Computed values

- cubic Fe₃Sn (Pm3̄m): r2SCAN meta-GGA magnetic moment 1.98 μB/atom [expt.: Fe3Sn (P63/mmc): saturation moment per atom 1.7 μB (single crystal, 2 K, SQUID magnetometry)]
- orthorhombic YCoRh (Imma): r2SCAN meta-GGA magnetic moment 0.59 μB/atom
- RbMnAuTe2 (Cmme): r²SCAN+rVV10 magnetic moment 0.00 μB/atom
- orthorhombic CsSrVF₆ (Imma): r²SCAN+U magnetic moment 0.00 μB/atom
- Y6AuC3 (P21/m): r2SCAN meta-GGA magnetic moment 0.05 μB/atom
- monoclinic K₃Ba₂NpSe₆ (C2/m): r²SCAN+rVV10 magnetic moment 0.00 μB/atom
- tetragonal Fe₂Ni₅Cu (I4/mmm): r2SCAN meta-GGA magnetic moment 1.21 μB/atom
- orthorhombic RuO₂F (Pnna): r2SCAN meta-GGA magnetic moment 0.00 μB/atom
- orthorhombic Ta₅Fe₆Al (Immm): r2SCAN meta-GGA magnetic moment 0.00 μB/atom
- orthorhombic TiFeGe₂ (Pbam): r2SCAN meta-GGA magnetic moment 0.00 μB/atom
- tetragonal Sc₆MgAl₂ (P4₂/mnm): r2SCAN meta-GGA magnetic moment 0.29 μB/atom
- YbSnF6 (R-3): r2SCAN meta-GGA magnetic moment 0.00 μB/atom